First-principles data

Within GGA-PBEsol, NiAs-type TiAs (space group P63/mmc) is found to have a second-order elastic constant C13 of 115.4 GPa, a second-order elastic constant C33 of 211.2 GPa, a second-order elastic constant C44 of 127.2 GPa, a Voigt-Reuss-Hill Poisson ratio ν_VRH of 0.269, a longitudinal sound speed in the polycrystalline material of 6.083 km s⁻¹ and a transverse wave speed cT in a polycrystalline solid of 3.422 km s⁻¹.

Within GGA-PBEsol, copper aluminum ditelluride (space group R-3m) (remark: doubtful) is found to have a second-order elastic constant C13 of 28.85 GPa.

TiWN2 (space group P-6m2) was studied in GGA-PBEsol, where its second-order elastic constant C13 equals 141.9 GPa, its second-order elastic constant C33 equals 761.6 GPa, its second-order elastic constant C44 equals 234.5 GPa, its Voigt-Reuss-Hill Poisson ratio ν_VRH equals 0.211, its longitudinal sound speed in the polycrystalline material equals 7.768 km s⁻¹ and its transverse wave speed cT in a polycrystalline solid equals 4.701 km s⁻¹.

Within GGA-PBEsol, CdPt (space group P-6m2) is found to have a second-order elastic constant C13 of 138.0 GPa, a second-order elastic constant C33 of 284.6 GPa, a second-order elastic constant C44 of 52.84 GPa, a Voigt-Reuss-Hill Poisson ratio ν_VRH of 0.360, a longitudinal sound speed in the polycrystalline material of 3.935 km s⁻¹ and a transverse wave speed cT in a polycrystalline solid of 1.841 km s⁻¹.

TaVC (space group P3m1) was studied in GGA-PBEsol, where its second-order elastic constant C13 equals 131.2 GPa, its second-order elastic constant C33 equals 475.4 GPa, its second-order elastic constant C44 equals 98.49 GPa, its orientationally averaged unscreened plasma frequency equals 2.579 eV, its intraband plasma frequency ωp (E ∥ ab) equals 2.515 eV and its Drude plasma energy ħω_p along the c axis equals 2.703 eV.

Within GGA-PBEsol, TiCuAl (space group I4mm) is found to have a second-order elastic constant C13 of 111.0 GPa, a second-order elastic constant C33 of 183.6 GPa, a second-order elastic constant C44 of 111.8 GPa, an orientationally averaged unscreened plasma frequency of 3.795 eV, an intraband plasma frequency ωp (E ∥ ab) of 3.578 eV and a Drude plasma energy ħω_p along the c axis of 4.197 eV.

Within LDA, TaMoC2 (space group P-3m1) is found to have a second-order elastic constant C13 of 267.3 GPa, a second-order elastic constant C33 of 698.8 GPa, a second-order elastic constant C44 of 242.4 GPa, a Voigt-Reuss-Hill Poisson ratio ν_VRH of 0.251, a longitudinal sound speed in the polycrystalline material of 7.302 km s⁻¹ and a transverse wave speed cT in a polycrystalline solid of 4.210 km s⁻¹.

BaCa2Sb2 (space group P-3m1) was studied in GGA-PBEsol, where its second-order elastic constant C13 equals 22.60 GPa, its second-order elastic constant C33 equals 39.43 GPa, its second-order elastic constant C44 equals 24.86 GPa, its Voigt-Reuss-Hill Poisson ratio ν_VRH equals 0.269, its longitudinal sound speed in the polycrystalline material equals 3.684 km s⁻¹ and its transverse wave speed cT in a polycrystalline solid equals 2.070 km s⁻¹.

Within rSCAN, HfSiC2 (space group P3m1) is found to have a second-order elastic constant C13 of 128.9 GPa, a second-order elastic constant C33 of 261.6 GPa, a second-order elastic constant C44 of 51.42 GPa, a Voigt-Reuss-Hill Poisson ratio ν_VRH of 0.323, a longitudinal sound speed in the polycrystalline material of 6.050 km s⁻¹ and a transverse wave speed cT in a polycrystalline solid of 3.094 km s⁻¹.

TiAgIr2 (space group P4/mmm) was studied in GGA-PBEsol, where its second-order elastic constant C13 equals 202.9 GPa, its second-order elastic constant C33 equals 349.1 GPa, its second-order elastic constant C44 equals 150.1 GPa, its orientationally averaged unscreened plasma frequency equals 4.314 eV, its intraband plasma frequency ωp (E ∥ ab) equals 4.630 eV and its Drude plasma energy ħω_p along the c axis equals 3.600 eV.

Within r²SCAN, Ta2RuCu (space group I4/mmm) is found to have a second-order elastic constant C13 of 189.9 GPa, a second-order elastic constant C33 of 338.3 GPa, a second-order elastic constant C44 of 108.8 GPa, an orientationally averaged unscreened plasma frequency of 5.737 eV, an intraband plasma frequency ωp (E ∥ ab) of 5.836 eV and a Drude plasma energy ħω_p along the c axis of 5.533 eV.

Within GGA-PBEsol, CuAu-I Ga0.5Al0.5As (uniaxial [001] strain of +0.8%) is found to have a second-order elastic constant C13 of 50.17 GPa, a second-order elastic constant C33 of 109.5 GPa, a second-order elastic constant C44 of 52.20 GPa, a strain energy of 0.339 meV atom⁻¹, a stress along the uniaxial loading direction (positive for tension) of 0.608 GPa and a Voigt-Reuss-Hill Poisson ratio ν_VRH of 0.254.

MoSiC2 (space group R3m) was studied in GGA-PBEsol, where its second-order elastic constant C13 equals 121.4 GPa, its second-order elastic constant C33 equals 435.1 GPa, its second-order elastic constant C44 equals 74.37 GPa, its orientationally averaged unscreened plasma frequency equals 3.135 eV, its intraband plasma frequency ωp (E ∥ ab) equals 3.465 eV and its Drude plasma energy ħω_p along the c axis equals 2.339 eV.

epsilon-titanium hydride (space group I4/mmm) was studied in GGA-PBE, where its second-order elastic constant C13 equals 116.2 GPa, its second-order elastic constant C33 equals 163.9 GPa, its second-order elastic constant C44 equals 16.54 GPa, its orientationally averaged unscreened plasma frequency equals 3.103 eV, its intraband plasma frequency ωp (E ∥ ab) equals 3.019 eV and its Drude plasma energy ħω_p along the c axis equals 3.262 eV.

Within r²SCAN, HfTaC2 (space group P4/mmm) is found to have a second-order elastic constant C13 of 120.6 GPa, a second-order elastic constant C33 of 646.2 GPa, a second-order elastic constant C44 of 202.6 GPa, a Voigt-Reuss-Hill Poisson ratio ν_VRH of 0.197, a longitudinal sound speed in the polycrystalline material of 6.561 km s⁻¹ and a transverse wave speed cT in a polycrystalline solid of 4.030 km s⁻¹.

Within GGA-PBEsol, LuYO3 (space group P3m1) is found to have a second-order elastic constant C13 of 104.8 GPa, a second-order elastic constant C33 of 187.5 GPa, a second-order elastic constant C44 of 86.93 GPa, a Voigt-Reuss-Hill Poisson ratio ν_VRH of 0.360, a longitudinal sound speed in the polycrystalline material of 5.234 km s⁻¹ and a transverse wave speed cT in a polycrystalline solid of 2.446 km s⁻¹.

Within GGA-PBEsol, anatase titanium dioxide (space group I4_1/amd) (at 5 GPa) is found to have a second-order elastic constant C13 of 160.6 GPa, a second-order elastic constant C33 of 197.7 GPa, a second-order elastic constant C44 of 42.78 GPa, a Voigt-Reuss-Hill Poisson ratio ν_VRH of 0.369, a longitudinal sound speed in the polycrystalline material of 8.416 km s⁻¹ and a transverse wave speed cT in a polycrystalline solid of 3.837 km s⁻¹. As measured, TiO2 (P42/mnm) at ambient pressure has a Poisson's ratio of 0.28 (296 K, purity 99.6%, sample density 4.01 g/cm3). As measured, TiO2 (rutile, P42/mnm) at ambient pressure has a longitudinal speed of sound of 9.2 km/s (single crystal, 298 K, Hill average from single-crystal constants, Brillouin scattering) and a transverse speed of sound of 5.14 km/s (polycrystal, Hill average from single-crystal data).

rutile SnO2 (space group P42/mnm) (at 6 GPa) was studied in GGA-PBEsol, where its second-order elastic constant C13 equals 169.0 GPa, its second-order elastic constant C33 equals 437.8 GPa, its second-order elastic constant C44 equals 93.22 GPa and its Voigt-Reuss-Hill Poisson ratio ν_VRH equals 0.334. As measured, SnO2 (P42/mnm) at ambient pressure has a C44 of 103.1 GPa (single crystal, 300 K) and a Poisson's ratio of 0.29 (298 K). As measured, SnO2 (cassiterite (rutile structure), P42/mnm) at ambient pressure has a C13 of 155.5 GPa (298 K) and a C33 of 449.6 GPa (298 K).

Within GGA-PBEsol, PdBi (space group P63/mmc) is found to have a second-order elastic constant C13 of 90.49 GPa, a second-order elastic constant C33 of 137.8 GPa, a second-order elastic constant C44 of 42.06 GPa, a Voigt-Reuss-Hill Poisson ratio ν_VRH of 0.386, a longitudinal sound speed in the polycrystalline material of 3.445 km s⁻¹ and a transverse wave speed cT in a polycrystalline solid of 1.484 km s⁻¹.

Within GGA-PBE, L10 PtZn (space group P4/mmm) is found to have a second-order elastic constant C13 of 149.4 GPa, a second-order elastic constant C33 of 209.3 GPa, a second-order elastic constant C44 of 78.03 GPa, a Voigt-Reuss-Hill Poisson ratio ν_VRH of 0.338, a longitudinal sound speed in the polycrystalline material of 4.184 km s⁻¹ and a transverse wave speed cT in a polycrystalline solid of 2.072 km s⁻¹.

Within GGA-PBEsol, RuCuAl2 (space group P4/mmm) is found to have a second-order elastic constant C13 of 125.0 GPa, a second-order elastic constant C33 of 255.1 GPa, a second-order elastic constant C44 of 108.7 GPa, an orientationally averaged unscreened plasma frequency of 5.592 eV, an intraband plasma frequency ωp (E ∥ ab) of 5.868 eV and a Drude plasma energy ħω_p along the c axis of 4.996 eV.

CaCN2 (space group R-3m) was studied in GGA-PBEsol, where its second-order elastic constant C13 equals 56.70 GPa, its second-order elastic constant C33 equals 214.2 GPa, its second-order elastic constant C44 equals 6.86 GPa and its Voigt-Reuss-Hill Poisson ratio ν_VRH equals 0.378.

Within GGA-PBEsol, TaWGe (space group P3m1) is found to have a second-order elastic constant C13 of 158.3 GPa, a second-order elastic constant C33 of 280.0 GPa, a second-order elastic constant C44 of 78.41 GPa, an orientationally averaged unscreened plasma frequency of 4.459 eV, an intraband plasma frequency ωp (E ∥ ab) of 4.482 eV and a Drude plasma energy ħω_p along the c axis of 4.412 eV.

MoPd3 (space group I4/mmm) was studied in r²SCAN, where its second-order elastic constant C13 equals 180.6 GPa, its second-order elastic constant C33 equals 321.9 GPa, its second-order elastic constant C44 equals 127.3 GPa, its orientationally averaged unscreened plasma frequency equals 4.829 eV, its intraband plasma frequency ωp (E ∥ ab) equals 5.545 eV and its Drude plasma energy ħω_p along the c axis equals 2.907 eV.

NbVMo (space group I4mm) was studied in r²SCAN, where its second-order elastic constant C13 equals 147.8 GPa, its second-order elastic constant C33 equals 319.8 GPa, its second-order elastic constant C44 equals 5.53 GPa, its Voigt-Reuss-Hill Poisson ratio ν_VRH equals 0.445, its longitudinal sound speed in the polycrystalline material equals 5.281 km s⁻¹ and its transverse wave speed cT in a polycrystalline solid equals 1.657 km s⁻¹. Measurements on NbVMo (alloy, Im-3m) find a Poisson's ratio of 0.375 (Hill average of constants from in-situ neutron diffraction).

Within GGA-PBEsol, TiW2 (space group I4/mmm) is found to have a second-order elastic constant C13 of 166.8 GPa, a second-order elastic constant C33 of 343.4 GPa, a second-order elastic constant C44 of 49.60 GPa, an orientationally averaged unscreened plasma frequency of 6.401 eV, an intraband plasma frequency ωp (E ∥ ab) of 7.127 eV and a Drude plasma energy ħω_p along the c axis of 4.618 eV.

RbSnAs (space group P63mc) was studied in GGA-PBEsol, where its second-order elastic constant C13 equals 15.80 GPa, its second-order elastic constant C33 equals 42.62 GPa, its second-order elastic constant C44 equals 16.63 GPa, its Voigt-Reuss-Hill Poisson ratio ν_VRH equals 0.248, its longitudinal sound speed in the polycrystalline material equals 3.241 km s⁻¹ and its transverse wave speed cT in a polycrystalline solid equals 1.877 km s⁻¹.

Within LDA, niobium carbide (space group P-6m2) (lattice parameters set to NbN values) is found to have a second-order elastic constant C13 of 199.1 GPa, a second-order elastic constant C33 of 862.8 GPa, a second-order elastic constant C44 of 67.99 GPa, a Voigt-Reuss-Hill Poisson ratio ν_VRH of 0.342, a longitudinal sound speed in the polycrystalline material of 8.168 km s⁻¹ and a transverse wave speed cT in a polycrystalline solid of 4.002 km s⁻¹. Measurements on unstrained NbC (Fm-3m) find a Poisson's ratio of 0.227.

ordered In0.5Sc0.5N (space group P-4m2) was studied in GGA-PBEsol, where its second-order elastic constant C13 equals 122.4 GPa, its second-order elastic constant C33 equals 166.3 GPa, its second-order elastic constant C44 equals 60.92 GPa, its Voigt-Reuss-Hill Poisson ratio ν_VRH equals 0.358, its longitudinal sound speed in the polycrystalline material equals 6.170 km s⁻¹ and its transverse wave speed cT in a polycrystalline solid equals 2.901 km s⁻¹.

NiCuAl (space group P3m1) was studied in GGA-PBEsol, where its second-order elastic constant C13 equals 97.01 GPa, its second-order elastic constant C33 equals 306.4 GPa, its second-order elastic constant C44 equals 58.93 GPa, its orientationally averaged unscreened plasma frequency equals 5.897 eV, its intraband plasma frequency ωp (E ∥ ab) equals 5.350 eV and its Drude plasma energy ħω_p along the c axis equals 6.862 eV.

barium copper sulfur fluoride (space group P4/nmm) was studied in GGA-PBEsol, where its second-order elastic constant C13 equals 54.13 GPa, its second-order elastic constant C33 equals 99.70 GPa, its second-order elastic constant C44 equals 39.83 GPa, its Voigt-Reuss-Hill Poisson ratio ν_VRH equals 0.299, its longitudinal sound speed in the polycrystalline material equals 4.449 km s⁻¹ and its transverse wave speed cT in a polycrystalline solid equals 2.380 km s⁻¹.

Within GGA-PBE, Zn3STe2 (space group I-4m2) is found to have a second-order elastic constant C13 of 38.70 GPa, a second-order elastic constant C33 of 66.85 GPa, a second-order elastic constant C44 of 30.27 GPa, a Voigt-Reuss-Hill Poisson ratio ν_VRH of 0.293, a longitudinal sound speed in the polycrystalline material of 4.019 km s⁻¹ and a transverse wave speed cT in a polycrystalline solid of 2.173 km s⁻¹.